Computed values

Formula	Space group	System	experiment	Functional	Remark	Result
BC35N2	Cm, no. 8	-	-	r²SCAN+rVV10	-	formation energy from the elements -0.04 eV per atom
Zr6CuAu2	P-62m	(0001) surface	-	r2SCAN	-	E_surf 1.55 J/m^2
Ni2Al2Si	P-3m1	(01-11) surface	-	r2SCAN	on (01−11), next to Ni	Ea(H2(g) dissociative adsorption, r2SCAN) 0.08 eV; activation barrier Ea for H2(ads) dissociation calculated with the r2SCAN functional 0.23 eV; ETS for H2 dissociation in r2SCAN 0.08 eV
RaAg2SiSe4	I222, no. 23	-	-	r²SCAN+rVV10	-	magnetization M 0.00 μB per atom
L21 LaCu2In	-	face: (1 0 0)	-	r²SCAN, with faces that a learned potential relaxed and DFT didn't	-	5 nm particle formation energy from slabs optimized with a machine learning potential rather than DFT -0.094 eV per atom
HfZrRu4Si2	P4/mmm	(112) surface	-	r2SCAN	-	work function 4.10 eV
CsRb(SH)(SeH)	P21/m	-	-	r²SCAN+rVV10	-	self-trapping energy of the hole polaron 0.85 eV; energy of the self-trapped hole level above the valence band maximum 2.26 eV
CoMn2O6	P-31m, no. 162	-	-	r²SCAN+U+rVV10	-	formation energy from the elements -1.44 eV per atom
Ba2CBi	Cc	-	-	r2SCAN	-	formation energy from the elements -0.76 eV per atom
TaW2Mo(111)	Pmma, no. 51	-	-	r2SCAN	-	E_surf 3.50 J/m^2
Na3SrNb4O12	Im-3, no. 204	-	-	r2SCAN	-	mass density 4.95 g/cm3
BaHo2Te4	Pnma, no. 62	-	volume 34.70 Å³/atom (diffraction)	r²SCAN+rVV10	-	volume per atom 34.8 A^3/atom
Ca2PbSn(SO4)6	R3, no. 146	-	-	r²SCANh	-	magnetization M 0.00 μB per atom
Li2Ni3FeSc2O8	C2, no. 5	-	-	r²SCAN+U	-	mass density 5.06 g/cm3; formation energy with respect to competing phases 27 meV per atom
TlAsS3	Immm, no. 71	-	-	r²SCAN+rVV10	-	formation energy with respect to competing phases 71 meV per atom
Lu4Te5	P6_3/mmc, no. 194	-	-	r2SCAN	-	formation energy from the elements -1.38 eV per atom
ZrWMoO8	P21	-	-	r²SCAN+rVV10	-	shear modulus G 52 GPa; elastic modulus 128 GPa
LaPrSn6	Fm-3m, no. 225	-	-	r2SCAN	-	volume per atom 27.5 A^3/atom
ZrTiMnAl3	P6_3mc, no. 186	-	-	r2SCAN	-	largest local moment 3.33 μB; spontaneous magnetization 0.00 T; spin polarization ratio at the Fermi energy (absolute value) 0.00 %; energy by which FM order is favored over the best competing order -134 meV per magnetic atom
CuCrTi2S6	Cm	-	-	r2SCAN	-	formation energy from the elements -1.20 eV per atom
Ag2S (silver sulfide)	P2_12_12_1, no. 19	element: Ag, temperature: 600, vacancies: 0	-	PET-MAD corrected by r²SCAN, by classical dynamics	-	log Ag tracer diffusivity (or upper bound) in the defect-free crystal at 600 K -4.75 log₁₀ of cm²/s; log10 partial ionic conductivity of silver at 600 K with no defects introduced (DFT-corrected force-field MD, value or upper bound) 0.69 S/cm; activation energy for Ag diffusion in the perfect crystal from MD with a DFT-corrected potential 0.12 eV
CaHf7S12	C2, no. 5	-	-	r2SCAN	-	formation energy from the elements -1.80 eV per atom
TiNi2Cu(100)	I4/mmm, no. 139	NM calculation	-	r2SCAN	-	work function 4.34 eV
HgTiO3	R-3c	-	-	r2SCAN	-	magnetization M 0.00 μB per atom